Calculated properties

| Formula | Symmetry | Case | Functional | Remark | Result | measured |
|---|---|---|---|---|---|---|
| GaAs | - | - | PBE+D3(BJ) | - | volume 23.2 Å³/atom | volume 22.59 Å³/atom (diffraction) |
| orthorhombic TlFeCsF6 | #74 | - | r2SCAN meta-GGA | - | largest spin moment on one atom 3.880 μB | - |
| orthorhombic WCaSr2O6 | #59 | - | DFT (PBEsol) | - | lowest optical phonon at the zone centre (negative if imaginary) -162.3 cm⁻¹ | - |
| rhombohedral InSc4N5 | #166 | +1.5% biaxial strain in the (0001) plane | DFT (PBEsol) | - | lattice constant a 3.241 Å; lattice constant c 38.50 Å; density 5.189 g/cm³; mean distance to the nearest neighbour 2.258 Å; shortest distance from In to its first shell of neighbours 2.314 Å; longest distance from In to its first shell of neighbours 2.314 Å | - |
| BiNbO4 | Cmmm | - | PET-OMat-S (machine-learned potential) | - | bulk modulus 149 GPa | - |
| rhombohedral Rh2W2C | #166 | -1.5% biaxial strain in the (0001) plane | DFT (PBEsol) | - | density of states within about 0.2 eV of the Fermi level 0.717 states/eV per atom; energy relative to the unstrained cell 9.379 meV/atom; mean in-plane stress, positive in tension -8.233 GPa | - |
| tetragonal VHfN2 | #123 | on the lattice of HfNbN2 | DFT (PBE) | - | magnetic moment 0.41 μB/atom | - |
| tetragonal MnNa4Te2Cl2 | #139 | - | SevenNet-l3i5 (machine-learned potential) | not the ground state; without LO-TO splitting | highest zone-center phonon 256 cm-1 | - |
| tetragonal AgNb | #123 | - | DFT (PBEsol) | - | density of states within about 0.2 eV of the Fermi level 0.984 states/eV per atom; mean Fermi velocity 5.139 10⁵ m/s | - |
| monoclinic LuLaTl2S4 | #12 | - | DFT (PBE) | - | hole mass (harmonic mean over directions) 0.410 m_e | - |
| Ruddlesden-Popper SnSr2O4 | #139 | -2% biaxial strain in the (001) plane | r2SCAN meta-GGA | - | electron effective mass 0.36 m_e | - |
| PbF2 | - | sheet | HSE06@PBE | - | electron affinity 3.30 eV | - |
| B2AsN | P-4m2 | - | GFN1-xTB (tight binding) | - | volume 9.6 Å³/atom | - |
| Ni4Bi3Sb | P-6m2 | - | DFT (PBE) | - | density of states within about 0.4 eV of the Fermi level 0.600 states/eV per atom | - |
| hexagonal PbZnSi | #194 | - | r2SCAN meta-GGA | - | formation energy 0.58 eV/atom | - |
| monoclinic Al4P3As | #6 | +1.5% biaxial strain in the (100) plane | HSE06@PBE | - | theoretical smallest direct gap 2.068 eV | - |